formula & space group & method & enthalpy of formation [eV/atom] & measured \\
\hline
rhombohedral lithium magnesium titanium nitride (Li$_{2}$MgTi$_{2}$N$_{4}$) & R$\bar{3}$m, No. 166 & DFT-r2SCAN & -1.38 & - \\
tetragonal CdTh(AsO$_{4}$)$_{2}$ & I$\bar{4}$, No. 82 & r2SCAN+rVV10 & -2.19 & - \\
TiRhAs & Pnma & DFT-r2SCAN & -0.96 & - \\
delafossite CuScO2 & R-3m & DFT-r2SCAN & -2.59 & - \\
trigonal MgAs$_{2}$O$_{6}$ & P$\bar{3}$1m, No. 162 & DFT-r2SCAN & -1.77 & - \\
α-LiAlO$_{2}$ & R$\bar{3}$m, No. 166 & DFT-r2SCAN & -2.97 & LiAlO2 (P41212): formation enthalpy -1190 kJ/mol (298 K, Kubaschewski's thermochemical tables) \\
tetragonal HfNCl & P4/nmm, No. 129 & r2SCAN+D4 & -2.06 & - \\
tetragonal intermetallic AcPdPbBi & P4/nmm, No. 129 & DFT-r2SCAN & -0.66 & - \\